DFT results

With MACE-MPA-0 (machine-learned potential), we obtain for GeO$_8$SnTi$_2$ (Pmmm) (+1.6% uniaxial strain along [001]) an energy relative to the unstrained cell of 2.939 meV/atom and a uniaxial stress, positive in tension of 5.264 GPa.

Calculations on CdZn$_3$SO$_3$ (Pm) (-0.75% biaxial strain in the (001) plane) with HSE06@PBE yield a theoretical smallest direct gap of 1.455 eV.

Calculations on the tungsten molybdenum carbide WMoC$_{2}$ (R$\bar{3}$m) with GGA-PBE yield a density of states within about 0.2 eV of the Fermi level of 0.569 states/eV per atom and a mean Fermi velocity of 6.200 10⁵ m/s.

With PET-OMAD-S (machine-learned potential), we obtain for ilmenite KSbO$_{3}$ a volume of 15.5 Å³ per atom. As measured, it has a volume of 15.11 Å³/atom (diffraction).

Calculations on a nanosheet of SnGeSeTe (+2% uniaxial strain along a shortest lattice vector) with GLLB-SC yield a theoretical band gap of 1.34 eV.

Calculations on In3AsSb2 (Imm2) (+1.5% uniaxial strain along [100]) with GGA-PBE yield a volume of 34.3 Å³ per atom.

Calculations on the titanium aluminum carbide Ti$_{3}$Al$_{3}$C$_{5}$ (P6$_{3}$/mmc) (+1% biaxial strain in the (0001) plane) with GGA-PBEsol yield a volume of 10.7 Å³ per atom.

With GGA-PBEsol, we obtain for the yttrium indium nitride Y$_{2}$In$_{3}$N$_{5}$ (Immm) a volume of 13.3 Å³ per atom.

Calculations on BaSrNb2O6 (R-3m) (on the lattice of BaSrTi2O6) with GGA-PBE yield a theoretical band gap of 0.00 eV.

Calculations on the hafnium zirconium oxide HfZrO$_{4}$ (P$\bar{4}$m2) (-0.75% biaxial strain in the (001) plane) with GGA-PBE (remark: without LO-TO splitting) yield a highest zone-center phonon frequency of 656 cm⁻¹.

Calculations on TaIr3 (Pm-3m) (on the lattice of HfIr3) with GGA-PBE (remark: without LO-TO splitting) yield a highest zone-center phonon frequency of 155 cm⁻¹.

Calculations on hexagonal WC (P-6m2) with DFT-LDA yield a density of states within about 0.2 eV of the Fermi level of 0.152 states/eV per atom, a mean Fermi velocity of 5.218 10⁵ m/s, a Drude plasma energy (mean over directions) of 3.279 eV, a Drude plasma energy (in the basal plane) of 3.306 eV, a Drude plasma energy (along c) of 3.223 eV and a resistivity times mean free path, ρλ (mean over directions) of 24.98 10⁻¹⁶ Ω m².

Calculations on the lead hafnium oxide PbHfO$_{3}$ (Amm2) (+2.4% biaxial strain in the (100) plane, other dimensions held) with MACE-MPA-0 (machine-learned potential) yield an energy relative to the unstrained cell of 15.66 meV/atom and a mean in-plane stress, positive in tension of 6.483 GPa.

Calculations on MoHfCN (P3m1) (-3% biaxial strain in the (0001) plane) with GGA-PBEsol yield a volume of 10.4 Å³ per atom.

With GGA-PBEsol, we obtain for the hafnium tantalum titanium oxide HfTaTi$_{2}$O$_{8}$ (Pmmm) (remark: doubtful: the cells may be in different spin or electronic states, so their differences needn't come from the stated change) a density of states within about 0.4 eV of the Fermi level of 0.434 states/eV per atom.

Calculations on Ti2NbTaSi4 (Pmmm) (+0.8% biaxial strain in the (010) plane) with PET-OMAD-S (machine-learned potential) yield a volume of 15.1 Å³ per atom.